We ran r2SCAN meta-GGA on Ti6RhCu (Cmmm) and found that its V/N is 15.8 Å³/atom. When MgBi₂O₆ (P-31m) is calculated with MACE-MPA-0 (machine-learned potential), the V/N is 13.6 Å³/atom. We ran MACE-MPA-0 (machine-learned potential) on MgYRh₂Ga₂ (P-3m1) and found that its V/N is 18.1 Å³/atom. When PdNi₄Ag (F-43m) is calculated with EAM (force field), the V/N is 12.9 Å³/atom. We ran PBEsol+D3(BJ) on MgSnO₃ (R32) and found that its V/N is 11.4 Å³/atom. When La₂BiAs (P4/mmm) is calculated with PET-MAD-S 1.6 (machine-learned potential), the V/N is 32.8 Å³/atom. We ran MACE-MPA-0 (machine-learned potential) on TiNi4In3 (I4/mmm) and found that its V/N is 15.1 Å³/atom. When CrSn2 (P6222) is calculated with DFT (PBEsol), the V/N is 19.6 Å³/atom. In the lab, CrSn2 (Fddd) shows a volume of 19.60 Å³/atom (diffraction).